| Compound | Symmetry | System | Theory | Remark | Result | expt. |
|---|---|---|---|---|---|---|
| α-Si3N4 | P31c | Pd substituting for Si (site 1 of 2), 1 in 12 | GFN1-xTB (tight binding) | - | computed widest gap near the Fermi level 3.121 eV; computed gap between filled and empty levels 0.331 eV | undoped Si3N4 (P31c): optical gap 5.6 eV (powder, diffuse reflectance edge) |
| Rh3CuAl4 | Pmmm | neutral Al-on-Cu antisite, 32-atom cell | LDA | - | density of states within about 0.4 eV of the Fermi level 0.314 states/eV per atom | - |
| La2I5(0 0 1) surface | P2_1/m, No. 11 | 14.7 Å film | optB88-vdW | doubtful: it includes the strain energy of another functional's geometry | surface energy 0.23 J/m2 | - |
| CsKTe3 | Cmc21 | - | LDA | - | mean electron mass 0.59 m_e | - |
| Pt4SSe4Te3 | P1, No. 1 | iron-on-platinum substitution (Fe_Pt) (next to 1 S, 1 Se and 4 Te), 1 in 8 | r2SCAN+rVV10 | - | density of states within about 0.4 eV of the Fermi level 0.271 states/eV per atom; spin polarisation near the Fermi level -15.43 %; net spin moment of the cell 1.11 μB; largest spin moment on one atom 1.426 μB | - |
| Cu2La2Mg(1 0 1) surface | P4/mbm, No. 127 | 3.5 Å film | vdW-DF-C09 | - | work function 2.34 eV | - |
| AgLa3Mg2 | P4/mmm, No. 123 | zinc-on-silver substitution (Zn_Ag), 1 in 4 | WC | doubtful: it includes the strain energy of another functional's geometry | substitution energy 0.11 eV | - |
| Sn3Sc5 | P6_3/mcm, No. 193 | neutral scandium vacancy defect (Vac_Sc) (15-fold site), 32-atom cell, Sn-rich | HSE06 | doubtful: it includes the strain energy of another functional's geometry | defect formation energy 1.81 eV | - |
| chalcopyrite CdGeAs2 | I-42d | Y substituting for Cd, 1 in 10 | r2SCAN | - | substitution energy -0.81 eV | - |
| MoV | - | (001) slab, about 12 Å thick ({100} on the underlying cubic axes), with Cr for the outermost Mo | LDA | - | net moment 0.34 μB/atom | - |
| InRuLa3(10-10) surface | P6_3/mmc, No. 194 | 6.5 Å film | HSE06 | - | density of states within about 0.2 eV of the Fermi level 0.753 states/eV per atom | - |
| TaB | Cmcm, No. 63 | niobium-on-tantalum substitution (Nb_Ta), 12.5% Nb | PBEsol+DMFT | - | largest lasting moment of a d shell in the paramagnet 0.000 μB; largest instantaneous moment of a d shell 1.676 μB | - |
| TiSi2 | C2/c, No. 15 | - | r2SCAN+SOC | - | density of states within about 0.4 eV of the Fermi level 0.263 states/eV per atom | - |
| Al2NbTa | P4/mmm, No. 123 | neutral niobium vacancy defect (Vac_Nb), 32-atom cell | PBEsol | - | density of states within about 0.4 eV of the Fermi level 0.498 states/eV per atom | - |
| MoV2CrN4(11-20) surface | P3m1, No. 156 | 6.8 Å film | r2SCAN | - | surface energy 2.87 J/m2 | - |
| Sb2Te3Se2 | Cm, No. 8 | - | rev-vdW-DF2 | doubtful | volume 32.9 Å³/atom | - |
| Zr3S5Se | P1 | I substituting for Se, 1 in 4 | rVV10 | doubtful | substitution energy -0.08 eV | - |
| ZrSc4Mg(1 1 0) surface | P4/mmm, No. 123 | 11.3 Å film | HSE06 | - | computed band gap 0.00 eV | - |
| AlTa2O6(0 0 1) surface | P4_2/mnm, No. 136 | 17.9 Å film | vdW-DF2 | - | electron affinity 4.55 eV | - |
| Cu2YMg(1 1 0) surface | Fm-3m, No. 225 | 9.3 Å film | MGGAC | - | computed band gap 0.00 eV | - |
| GeO2(0 1 0) surface | Cc, No. 9 | 13.4 Å film | LDA | doubtful: the cells may differ in a second way, such as a distortion that only some of them made, so their differences needn't come from the stated change | ionization energy 7.70 eV | - |
| Cu2Ta3 | I4/mmm, No. 139 | tungsten-on-tantalum substitution (W_Ta) (14-fold site), 16.7% W | r2SCAN | - | lattice constant a 3.251 Å; lattice constant c 14.49 Å; mean distance from the doped site to its 14 nearest neighbours 2.946 Å; change in volume per atom -1.645 % | - |
| MgCs2I4 | I4/mmm, No. 139 | neutral magnesium vacancy defect (Vac_Mg), 35-atom cell | r2SCAN | doubtful: the moment doesn't fit the electron count, so bands are partly filled on this k-mesh | computed widest gap near the Fermi level 3.514 eV; computed gap between filled and empty levels 0.000 eV | - |
| SnGe2SiO8 | Cmmm, No. 65 | neutral oxygen vacancy defect (Vac_O) (next to 2 Ge and 1 Sn), 24-atom cell, from the pure elements | rSCAN | doubtful: it includes the strain energy of another functional's geometry | defect formation energy 4.46 eV | - |
| In4Cu3Ni5 | P3m1, No. 156 | tin-on-indium substitution (Sn_In) (next to 3 Cu, 3 In and 8 Ni), 1 in 12 | BEEF-vdW | doubtful: it includes the strain energy of another functional's geometry | substitution energy -0.13 eV | - |
| MoTi3(1 1 0) surface | Imma, No. 74 | 4.5 Å film | optB88-vdW | doubtful: it includes the strain energy of another functional's geometry | surface energy 2.14 J/m2 | - |
| GaIn5Te4Se2 | P3m1, No. 156 | lead-on-indium substitution (Pb_In) (site 4 of 5), 1 in 15 | r2SCAN | - | density of states within about 0.4 eV of the Fermi level 0.401 states/eV per atom | - |
| Ge2Bi2S5 | P-3m1, No. 164 | - | mTASK | doubtful | hole mass (harmonic mean over directions) 0.399 m_e | - |
| CoRu3NbTi3 | Amm2, No. 38 | neutral cobalt vacancy defect (Vac_Co), 32-atom cell | r2SCAN | - | density of states within about 0.4 eV of the Fermi level 0.494 states/eV per atom; spin polarisation near the Fermi level 28.77 %; net spin moment of the cell 3.829 μB; largest spin moment on one atom 1.571 μB | - |
| W4NbTa(11-20) surface | P-3m1, No. 164 | 4.5 Å film | PBEsol | - | work function 4.62 eV | - |
| K4CsH5 | C2/m, No. 12 | - | r2SCAN+SOC | - | mean electron mass 0.60 m_e | - |
| In2Ba3O6 | I4/mmm, No. 139 | lutetium-on-barium substitution (Lu_Ba) (8-fold site), 1 in 9 | TASK | - | computed widest gap near the Fermi level 1.813 eV; computed gap between filled and empty levels 0.000 eV | undoped In2Ba3O6 (tetragonal, I4/mmm): band gap 2.8 eV (powder) |